tetragonal Ta<sub>4</sub>WMn [P4/mmm] by r2SCAN → volume 16.4 Å³ per atom
orthorhombic HfMoAl [Imma] by r2SCAN → volume 17.5 Å³ per atom
triclinic SrZr<sub>7</sub>SbO<sub>16</sub> [P1] by r2SCAN0 → volume 12.8 Å³ per atom
pyrochlore Hg<sub>2</sub>Nb<sub>2</sub>O<sub>7</sub> by r2SCAN+rVV10 → volume 13.0 Å³ per atom
triclinic As<sub>2</sub>S<sub>3</sub> [P-1] by HSE06+D3 → volume 21.1 Å³ per atom [measured: As2S3 (P21/c): volume 23.38 Å³/atom (diffraction)]
Ir3Ge [I4/mcm] by r2SCAN → volume 14.3 Å³ per atom
triclinic IrTa<sub>9</sub>S<sub>20</sub> [P-1] by r2SCAN+rVV10 → volume 19.6 Å³ per atom
cubic Ne<sub>63</sub>Li [Fm-3m] by r2SCAN → volume 19.4 Å³ per atom
monoclinic In<sub>31</sub>RhTe<sub>16</sub>S<sub>32</sub> [Cm] by r2SCANh → volume 32.2 Å³ per atom
rhombohedral Zn<sub>5</sub>TeS<sub>4</sub> [R3m] by r2SCAN+rVV10 → volume 21.0 Å³ per atom
orthorhombic ScAsTe [Pnma] by r2SCANh → volume 22.4 Å³ per atom
orthorhombic Ba<sub>4</sub>ZnSi<sub>3</sub> [Pmm2] by r2SCAN → volume 33.0 Å³ per atom
4H-GaSe by HSE06+D3 → volume 23.6 Å³ per atom [measured: volume 24.41 Å³/atom (diffraction)]
tetragonal AgCuIn<sub>2</sub>S<sub>4</sub> [I-4] by r2SCAN → volume 22.8 Å³ per atom
orthorhombic MgCuZn [Imma] by r2SCAN → volume 14.8 Å³ per atom
tetragonal Cu<sub>16</sub>Mg<sub>8</sub>Sn<sub>7</sub>MoTe<sub>32</sub> [I-42m] by r2SCAN+rVV10 → volume 29.4 Å³ per atom
Sb8Se3 [R-3m] by r2SCAN+D4 → volume 29.4 Å³ per atom
monoclinic GeMo<sub>2</sub>O<sub>8</sub> [P2/c] by HSE06 → volume 11.1 Å³ per atom
hexagonal ErMn<sub>6</sub>Sn<sub>6</sub> [P6/mmm] by r2SCAN → volume 19.2 Å³ per atom
cubic Y<sub>3</sub>Ni<sub>6</sub>Zn<sub>2</sub> [Im-3m] by r2SCAN+rVV10 → volume 15.5 Å³ per atom
orthorhombic Y<sub>4</sub>CdS<sub>2</sub> [Cmcm] by r2SCAN+rVV10 → volume 24.8 Å³ per atom
Zr6O2N [Pnnm] by r2SCAN → volume 16.0 Å³ per atom
triclinic V<sub>2</sub>SiO<sub>5</sub> [P-1] by HSE06 → volume 10.4 Å³ per atom
tetragonal RbFe<sub>2</sub>P<sub>2</sub> [I4/mmm] by r2SCAN → volume 20.7 Å³ per atom
tetragonal SrPb<sub>2</sub>Bi [P4/mmm] by r2SCAN+rVV10 → volume 31.2 Å³ per atom
rhombohedral ScNbNi<sub>2</sub>Sn<sub>2</sub> [R3m] by r2SCAN → volume 18.2 Å³ per atom
Pb15VS48 [P1] by r2SCAN+rVV10 → volume 25.9 Å³ per atom
perovskite CaPbO<sub>3</sub> by HSE06 → volume 13.5 Å³ per atom
hexagonal Hf<sub>6</sub>OsBi<sub>2</sub> [P-62m] by r2SCAN → volume 21.9 Å³ per atom
orthorhombic Ge<sub>3</sub>AsTe<sub>4</sub> [Imm2] by r2SCAN+rVV10 → volume 26.1 Å³ per atom
monoclinic BaBi<sub>2</sub>O<sub>4</sub> [C2/m] by r2SCAN → volume 21.5 Å³ per atom
triclinic Zr<sub>7</sub>SnO<sub>16</sub> [P1] by r2SCAN → volume 11.4 Å³ per atom